Q: What does EAM (force field) give for CoAl5 in R-3c?
A: The volume per atom is 15.7 A^3/atom.

Q: What does MACE-MPA-0 (machine-learned potential) give for ordered Ga0.875Al0.125N in P3m1, trigonal?
A: The volume per atom is 11.6 A^3/atom.

Task: estimate the rigid-ion Morse (force field) result for ilmenite-type manganese metagermanate (+0.8% (0001) biaxial strain).
Answer: volume per atom 10.6 A^3/atom
When unstrained MnGeO3 (Pbca) is measured, the volume is 12.07 Å³/atom (diffraction).

Task: estimate the GGA-PBE result for TiTaAl4 in Amm2 (+2% biaxial strain in the (010) plane).
Answer: volume per atom 16.5 A^3/atom

Task: estimate the GGA-PBEsol result for Heusler MnFe2Al in Fm-3m (+0.8% uniaxial strain along [110]) (remark: not the ground state).
Answer: volume per atom 11.0 A^3/atom

Q: What does GGA-PBE give for CrAlO3 in R3c, rhombohedral?
A: The volume per atom is 9.4 A^3/atom.

Task: estimate the PBE+U result for ZnInMnO4 in Imma.
Answer: volume per atom 12.3 A^3/atom

Task: estimate the GGA-PBEsol result for ordered In0.5Ga0.5As0.75Sb0.25 in Cm, monoclinic (-3% (001) biaxial strain).
Answer: volume per atom 25.9 A^3/atom

Q: What does MACE-MPA-0 (machine-learned potential) give for Al5BP6 in P3m1?
A: The volume per atom is 19.4 A^3/atom.

Q: What does GGA-PBE give for Nb5Ti2 in C2/m, monoclinic?
A: The volume per atom is 17.9 A^3/atom.

Task: estimate the r²SCAN result for Sn2SeTe in P4/mmm.
Answer: volume per atom 29.9 A^3/atom

Q: What does GGA-PBE give for ordered Ta0.5Nb1.5VN3 in P3m1, trigonal (-0.75% (0001) biaxial strain)?
A: The volume per atom is 10.1 A^3/atom.

Q: What does GGA-PBE give for CrDy3Mg2S8 in R-3m, rhombohedral?
A: The volume per atom is 23.4 A^3/atom.

Task: estimate the PET-OMat-S (machine-learned potential) result for InAg3 in P-3m1, trigonal (-1.2% (0001) biaxial strain).
Answer: volume per atom 19.1 A^3/atom
In the lab, unstrained InAg3 (Pm-3m) shows a volume of 17.79 Å³/atom (diffraction).

Task: estimate the GGA-PBEsol result for WTiTe8 in P422, tetragonal.
Answer: volume per atom 28.0 A^3/atom

Q: What does GGA-PBEsol give for anatase TiO2 in I41/amd (+2% uniaxial strain along [110])?
A: The volume per atom is 11.3 A^3/atom.
Experiment gives unstrained TiO2 (I41/amd) a volume of 11.36 Å³/atom (diffraction).

Q: What does GGA-PBE give for hcp palladium in P6_3/mmc, hexagonal?
A: The volume per atom is 15.4 A^3/atom.
In experiments on Pd (Fm-3m), the volume is 14.75 Å³/atom (diffraction).

Q: What does GGA-PBE give for BaCu2SnSe4 (CBTSe) in Ama2, orthorhombic?
A: The volume per atom is 27.4 A^3/atom.
When it is measured, the volume is 26.37 Å³/atom (298 K, diffraction).

Q: What does PET-OMAD-S+D3(BJ) (machine-learned potential) give for SbSBr (antimony sulfobromide) in Pnma, orthorhombic?
A: The volume per atom is 24.0 A^3/atom.
Measurements on it find a volume of 26.01 Å³/atom (diffraction).

Task: estimate the GGA-PBE result for Al2ScYN4 in Pmm2, orthorhombic.
Answer: volume per atom 10.9 A^3/atom

Task: estimate the optB88-vdW result for TaNb4N5 in C2/m (at 15 GPa).
Answer: volume per atom 10.5 A^3/atom

Q: What does PBE+D3(BJ) give for Bi2In2Ni in I4mm, tetragonal?
A: The volume per atom is 24.1 A^3/atom.

Q: What does MS2 give for Al2ScN3 in P3m1, trigonal?
A: The volume per atom is 11.8 A^3/atom.

Q: What does GGA-PBEsol give for hexagonal cadmium sulfide?
A: The volume per atom is 24.8 A^3/atom.
Measurements on it find a volume of 25.12 Å³/atom (diffraction).